Computed values

When ScAl4N5 (I4/m) is calculated with PET-MAD-S 1.6 (machine-learned potential) (remark: without LO-TO splitting), the ω_max(Γ) is 740 cm^-1.

We ran SOGGA on Zn₂ZrTi (Fm3̄m) (remark: without LO-TO splitting) and found that its ω_max(Γ) is 236 cm^-1.

When Rb2CP2 (C2/m) is calculated with r²SCAN (remark: without LO-TO splitting), the ω_max(Γ) is 1300 cm^-1.

When SnGe2Si2 (Imm2) is calculated with PET-OMAD-S (machine-learned potential) (remark: without LO-TO splitting), the ω_max(Γ) is 446 cm^-1.

When NbRh2 (P63/mmc) is calculated with SevenNet-0 (machine-learned potential) (remark: without LO-TO splitting), the ω_max(Γ) is 165 cm^-1.

When Cu₄Sc₃Y (P4/mmm) is calculated with PBEsol (remark: without LO-TO splitting), the ω_max(Γ) is 239 cm^-1.

We ran rVV10 on TiSnTaSe6 (P3m1) (-2% biaxial strain in the (10-10) plane) (remark: without LO-TO splitting) and found that its ω_max(Γ) is 275 cm^-1.

We ran PBEsol on Pb₄SSeTe₂ (P3m1) (remark: without LO-TO splitting) and found that its ω_max(Γ) is 182 cm^-1.

When In₄PBi₃ (P4̄3m) (using the In₄AsBi₃ cell parameters) is calculated with SG4 (remark: without LO-TO splitting), the ω_max(Γ) is 253 cm^-1.

We ran MACE-MPA-0 (machine-learned potential) on GaPdV₂ (P4/mmm) (remark: without LO-TO splitting) and found that its ω_max(Γ) is 208 cm^-1.

When Sn₂AlGaRh₄ (Pmmm) (using the Co₄GaAlSn₂ cell parameters) is calculated with HSE06 (remark: without LO-TO splitting), the ω_max(Γ) is 353 cm^-1.

We ran SevenNet-0 (machine-learned potential) on CrB-type CaSi (Cmcm) (-1% uniaxial strain along [100]) (remark: without LO-TO splitting) and found that its ω_max(Γ) is 293 cm^-1. In the lab, CaSi (Cmcm) shows a highest zone-centre phonon of 355.9 cm⁻¹ (film, micro-Raman at room temperature).

When 1T-MnSe2 (P-3m1) is calculated with r2SCAN+rVV10 (remark: without LO-TO splitting), the ω_max(Γ) is 293 cm^-1.

We ran PBEsol on Pb4P2IBr (P2/m) (remark: without LO-TO splitting) and found that its ω_max(Γ) is 240 cm^-1.

When GaY₃O₆ (Cmc2₁) (at a pressure of 12 GPa) is calculated with r²SCAN (remark: without LO-TO splitting), the ω_max(Γ) is 715 cm^-1.

When ZnHg₂Cd₂Te₅ (Cm) is calculated with PET-MAD-S 1.6 (machine-learned potential) (remark: without LO-TO splitting), the ω_max(Γ) is 172 cm^-1.

We ran HSE06+D3 on LuHTeSe (Pm) (on the lattice of YHTeSe) (remark: without LO-TO splitting) and found that its ω_max(Γ) is 2411 cm^-1.

When GaZr₂ (P6₃/mmc) is calculated with GAM (remark: without LO-TO splitting), the ω_max(Γ) is 234 cm^-1.

When ZrBiCuS₄ (Imma) (at a pressure of 1 GPa) is calculated with r²SCAN (remark: without LO-TO splitting), the ω_max(Γ) is 344 cm^-1.

We ran HSE06+D3 on In₂TeS₄ (C2/m) (remark: without LO-TO splitting) and found that its ω_max(Γ) is 360 cm^-1.

When IrPtMo₅Nb (Pmm2) is calculated with PBEsol (remark: without LO-TO splitting), the ω_max(Γ) is 317 cm^-1.

When In₂AsN (P4/mmm) (at a pressure of 2 GPa) is calculated with PET-OMat-S (machine-learned potential) (remark: without LO-TO splitting), the ω_max(Γ) is 245 cm^-1.

When GaSc₃O (Pm3̄m) (using the Sc₃FeO cell parameters) is calculated with r²SCAN (remark: without LO-TO splitting), the ω_max(Γ) is 508 cm^-1.

When TiNi2In (Fm-3m) is calculated with r²SCAN (remark: without LO-TO splitting), the ω_max(Γ) is 226 cm^-1.

We ran r2SCAN+D3(BJ) on Hf2ZrSe2Te4 (P3m1) (+1.6% uniaxial strain along [11-20]) (remark: without LO-TO splitting) and found that its ω_max(Γ) is 236 cm^-1.

When AuRuNb₆ (Pm3̄) is calculated with SevenNet-l3i5 (machine-learned potential) (remark: without LO-TO splitting), the ω_max(Γ) is 240 cm^-1.

We ran MACE-MPA-0 (machine-learned potential) on AuAgIr₂Lu₄C₂ (I4/mmm) (+1.12% shear deformation between [100] and [001]) (remark: without LO-TO splitting) and found that its ω_max(Γ) is 905 cm^-1.

When MgHgZn2Se4 (P-4m2) (-1.5% biaxial strain in the (001) plane) is calculated with HSE06 (remark: without LO-TO splitting), the ω_max(Γ) is 326 cm^-1.

We ran PET-MAD-S 1.6 (machine-learned potential) on GaAgHf₄ (I422) (remark: without LO-TO splitting) and found that its ω_max(Γ) is 246 cm^-1.

When MoGeO2 (C2/m) is calculated with HSE06 (remark: without LO-TO splitting), the ω_max(Γ) is 609 cm^-1.

When CuLaSr₂ (P4mm) is calculated with PET-OMat-S (machine-learned potential) (remark: without LO-TO splitting), the ω_max(Γ) is 104 cm^-1.

We ran r²SCAN on CoFeEuP₂ (I4̄m2) (remark: without LO-TO splitting) and found that its ω_max(Γ) is 417 cm^-1.